Computed values

- Cd2Co3Ni3C2 in P-4m2, tetragonal: DFT (PBEsol) density of states N(E) averaged over approximately E_F ± 0.2 eV 0.727 states/eV per atom
- MgHg2PbS4 in P3m1: PBE+D3 electron band mass 0.16 m_e
- orthorhombic cadmium stannate: DFT (PBEsol) atomic volume 13 Å^3/atom [measured: volume = 12.51 Å³/atom (diffraction)]
- ordered InSb0.5As0.5 in P4mm, tetragonal: DFT-LDA mean carrier speed at the Fermi energy 5.739 10⁵ m/s
- HfZrI4Cl4 in P2, on the lattice of HfZrBr4Cl4: DFT-LDA calculated VBM–CBM gap 0.9 eV
- ordered Ta0.25Nb0.75N in Pmm2, orthorhombic, +3% [010] uniaxial strain: DFT (PBE) (remark: doubtful) electron band mass 0.26 m_e
- SnSSe in P2/m, +3% uniaxial strain along [001], other dimensions held: B3PW91 calculated minimum direct band gap 1.940 eV
- NbRuCoAl in P4mm, tetragonal, (001)-plane biaxial strain: -2.4%: DFT (PBEsol) lowest zone-center optical phonon frequency (negative if imaginary) 164.2 cm-1
- InBAsP in Pmm2, orthorhombic: DFT (PBEsol) lowest zone-center optical phonon frequency (negative if imaginary) 89.47 cm-1
- ordered Hf0.75Zr0.25O2 in P-4m2, tetragonal: r2SCAN meta-GGA (remark: doubtful) harmonic average of the effective mass of holes over crystal directions 1.249 m_e
- CoCu in P-6m2: DFT (PBE) density of states N(E) averaged over approximately E_F ± 0.2 eV 0.978 states/eV per atom, mean carrier speed at the Fermi energy 3.192 10⁵ m/s, spin polarization near E_F -64.57 %, maximum local spin moment 1.586 μ_B
- SrAl2SnO6 in R32, rhombohedral: revPBE (remark: doubtful) harmonic average of the effective mass of holes over crystal directions 2.202 m_e
- ordered GeS0.5Se0.5 in Pmn21, orthorhombic: HSE06 hybrid DFT calculated minimum direct band gap 1.704 eV [measured: GeS0.5Se0.5 (alloy, Pnma): smallest direct gap = 1.38 eV (polarised absorption and photoreflectance)]
- Ga3Al3N5Sb in P3m1: DFT (PBE) atomic volume 14 Å^3/atom
- LuScAl2O6 in Imm2, orthorhombic: mBJ electron band mass 2.53 m_e
- ordered Hf0.25Zr0.75N in C2/m, monoclinic, -1.2% [100] uniaxial strain: DFT (PBEsol) a-axis length 14.02 Å, unit-cell parameter b 3.166 Å, unit-cell edge length c 10.70 Å, crystallographic density D_x 9.069 g/cm³, average nearest-neighbor distance 2.247 Å, shortest Hf–neighbor distance in the first coordination shell 2.228 Å
- Ge7Si5 in Cm, monoclinic, (001)-plane biaxial strain: -2.4%: PET-OMat-S (machine-learned potential) energy difference ΔE with respect to the unstrained lattice 12.08 meV per atom, mean biaxial stress (tension positive) -3.719 GPa
- TaNbW2Se8 in Pmm2, orthorhombic, (010)-plane biaxial strain: -3.6%: r2SCAN+D3(BJ) density of states N(E) averaged over approximately E_F ± 0.4 eV 0.362 states/eV per atom, energy difference ΔE with respect to the unstrained lattice 42.04 meV per atom, mean biaxial stress (tension positive) -9.101 GPa
- ordered Si0.5Ge0.5 in P3m1, trigonal: Tersoff (force field) lowest zone-center optical phonon frequency (negative if imaginary) 78.83 cm-1
- titanium orthosilicate in Pmma, orthorhombic: DFT (PBE) bulk modulus B_0 112 GPa
- Mg2CdZnS4 in Pm, monoclinic, (010)-plane biaxial strain: +2.25%: GLLB-SC calculated minimum direct band gap 3.527 eV
- RbCuMnN2 in P-4m2, tetragonal, at 4.5 gigapascals: DFT (PBE) atomic volume 16 Å^3/atom
- PdRu3Ge4 in Pm, monoclinic: PET-OMat-S (machine-learned potential) atomic volume 15 Å^3/atom
- Ba2Sn2Se3Te3 in Cm: DFT-LDA density of states N(E) averaged over approximately E_F ± 0.2 eV 0.181 states/eV per atom